1. hexagonal ReS₄Ta [P6̄m2]: rVV10 atomic volume 19.2 Å^3/atom
2. rhombohedral NiO₃Sb [R3̄c]: MACE-MPA-0 (machine-learned potential) (remark: doubtful: it relaxed to a cell whose proportions differ from the given one's by over 8%) atomic volume 12.1 Å^3/atom
3. trigonal ordered CdS₀.₅Te₀.₅ [P3m1]: PBEsol atomic volume 29.0 Å^3/atom
4. trigonal ZnSiN₂ (zinc silicon nitride) [P3m1], at 3 GPa: PET-OMAD-S (machine-learned potential) atomic volume 10.3 Å^3/atom
5. CdZnSe2 [R3m]: PBEsol atomic volume 25.2 Å^3/atom
6. wurtzite GaN [P63mc], +2% biaxial strain in the (0001) plane: SevenNet-l3i5 (machine-learned potential) atomic volume 12.1 Å^3/atom [measured: unstrained GaN (P63mc): volume 11.52 Å³/atom (diffraction)]
7. orthorhombic AlAuSe₂ [Pmn2₁], +2.4% uniaxial strain parallel to [100]: PET-OMat-S+D3(BJ) (machine-learned potential) atomic volume 23.2 Å^3/atom
8. trigonal Mo₃S₃Se₅W [P3m1], biaxial ε_∥ = -3.6%, (0001) plane: GFN1-xTB (tight binding) (remark: doubtful: it relaxed to a cell whose proportions differ from the given one's by over 8%) atomic volume 17.7 Å^3/atom
9. cubic Al₂Dy₃Ni₆ [Im3̄m]: PBE atomic volume 16.0 Å^3/atom [measured: volume 16.12 Å³/atom (diffraction)]
10. cubic perovskite lead titanium oxide: BLYP atomic volume 12.9 Å^3/atom [measured: PbTiO3 (P4mm): volume 12.63 Å³/atom (diffraction)]
11. hexagonal CuO (copper(II) oxide) [P6₃/mmc]: PBE+D3(BJ) atomic volume 12.6 Å^3/atom [measured: CuO (C2/c): volume 10.13 Å³/atom (diffraction)]
12. CuAu-ordered GaInSb2 [P-4m2], at 1.5 GPa: r2SCAN atomic volume 31.0 Å^3/atom